Calculated properties

formula & symmetry & functional & result & expt. \\
\hline
KI & Fm-3m & revPBE & V/N 50.5 Å3/atom & volume = 44.09 Å³/atom (diffraction) \\
Bi$_2$SrO$_6$ & P$\bar{3}$1m, No. 162 & HSE06 & V/N 15.9 Å3/atom & volume = 15.77 Å³/atom (diffraction) \\
trigonal CsTa3O6(SeO3)2 & #164 & RPBE & V/N 17.4 Å3/atom & volume = 15.47 Å³/atom (293 K, diffraction) \\
VCl3 & R-3 & SCAN & formation energy per atom -1.67 eV atom⁻¹ & formation enthalpy = -1.505 eV/atom (298 K) \\